Computed values

| Crystal | Symmetry | Case | Method | Remark | Result | experiment |
|---|---|---|---|---|---|---|
| HfGeO4 | P4/nbm | - | vdW-DF-cx | doubtful | hole effective mass (harmonic mean over directions) 3.008 m0 | - |
| 2H delafossite CuInO2 | - | - | PBEsol | doubtful | hole effective mass (harmonic mean over directions) 2.700 m0 | - |
| hexagonal ordered W0.5Mo0.5Se2 | No. 187 | (0001) in-plane biaxial strain of -0.8% | TASK | - | hole effective mass (harmonic mean over directions) 0.847 m0 | - |
| In6Se5S | - | sheet, uniaxial strain εxx = -2%, x ∥ shortest lattice vector | PBEsol | doubtful | hole effective mass (harmonic mean over directions) 2.294 m0 | - |
| InAl4P5 | R3m | +0.5% uniaxial strain along [0001] | PBE | - | hole effective mass (harmonic mean over directions) 0.385 m0 | - |
| YGaO3 | R-3c | on the lattice of YAlO3 | PBE | doubtful | hole effective mass (harmonic mean over directions) 1.566 m0 | - |
| Al2PAs | R3m | - | PBE+D4 | - | hole effective mass (harmonic mean over directions) 0.290 m0; G_VRH 44.95 GPa; VRH-averaged elastic modulus E 113.6 GPa; single-crystal elastic constant C11 148.9 GPa; single-crystal elastic constant C12 50.28 GPa | - |
| ZrSnS3Se | P3m1 | -1.5% uniaxial strain along [1-100] | vdW-DF | - | hole effective mass (harmonic mean over directions) 0.305 m0 | - |
| wurtzite ZnO | P63mc | -1% uniaxial strain along [1-100] | PW91 | - | hole effective mass (harmonic mean over directions) 0.475 m0; strain energy Es 0.348 meV per atom; longitudinal stress in uniaxial tension (+) or compression (−) -1.005 GPa | unstrained ZnO (wurtzite, P63mc): hole mass = 0.59 m_e |
| MgCdTe2 | P3m1 | - | WC | - | hole effective mass (harmonic mean over directions) 0.290 m0 | - |
| tetragonal CdSnO2 | No. 99 | - | rev-vdW-DF2 | - | hole effective mass (harmonic mean over directions) 0.670 m0 | - |
| soda niter (NaNO3) | - | sheared by +0.75% between the [0001] and [11-20] axes | PBEsol | doubtful | hole effective mass (harmonic mean over directions) 6.803 m0 | - |
| ordered In0.5Ga0.5S | - | sheet, under an in-plane biaxial strain of -0.5% | r2SCAN | doubtful | hole effective mass (harmonic mean over directions) 3.480 m0 | - |
| MoSSe | - | sheet | vdW-DF-cx | doubtful | hole effective mass (harmonic mean over directions) 4.342 m0 | - |
| rhombohedral ScCdInO4 | No. 160 | - | r2SCAN | - | hole effective mass (harmonic mean over directions) 2.175 m0 | - |
| Sr3Bi2O8 | R-3m | - | WC | doubtful | hole effective mass (harmonic mean over directions) 2.654 m0 | - |
| trigonal ordered MoS0.25Se1.75 | No. 156 | (0001) in-plane biaxial strain of -1.5% | LDA | - | hole effective mass (harmonic mean over directions) 1.206 m0 | - |
| tetragonal In2AlN3 | No. 119 | - | PBE | - | hole effective mass (harmonic mean over directions) 0.165 m0; G_VRH 67.73 GPa; VRH-averaged elastic modulus E 175.5 GPa; single-crystal elastic constant C11 257.4 GPa; single-crystal elastic constant C12 54.25 GPa | - |
| orthorhombic Sr2ZrTiO6 | No. 38 | - | WC | doubtful | hole effective mass (harmonic mean over directions) 1.244 m0 | - |
| monoclinic Hf2ZrTiO8 | No. 10 | [001] axis strained uniaxially by +1.5% | r2SCAN | - | hole effective mass (harmonic mean over directions) 2.050 m0; strain energy Es 1.172 meV per atom; longitudinal stress in uniaxial tension (+) or compression (−) 2.200 GPa | - |
| monoclinic Y4SiO8 | No. 12 | 1.5 GPa | r2SCAN | doubtful | hole effective mass (harmonic mean over directions) 3.990 m0 | - |
| monoclinic HfSiC2 | No. 8 | - | PBEsol | - | hole effective mass (harmonic mean over directions) 1.144 m0 | - |
| rock-salt RbBr | Fm-3m | - | PBE | - | hole effective mass (harmonic mean over directions) 1.553 m0 | - |
| orthorhombic CsPbBr3 | - | - | r2SCAN | - | hole effective mass (harmonic mean over directions) 1.576 m0 | hole mass = 0.24 m_e (single crystal, angle-resolved photoelectron spectroscopy) |